Computed values

simple cubic bismuth / DFT (PBE) / volume 35.2 Å³ per atom [observed: Bi (R-3m): volume 35.38 Å³/atom (diffraction)]
YGa2AlN4 [Pm], under uniaxial strain of +1.6% in the [100] direction / PET-OMat-S (machine-learned potential) / volume 13.0 Å³ per atom
rock-salt ytterbium monoselenide [Fm-3m], +3% equibiaxial strain in (001) / DFT (PBEsol) (remark: doubtful) / volume 25.6 Å³ per atom [observed: unstrained YbSe (Fm-3m): volume 22.67 Å³/atom (diffraction)]
CdMnSb2 [P4/nmm] / DFT (PBEsol) / volume 22.5 Å³ per atom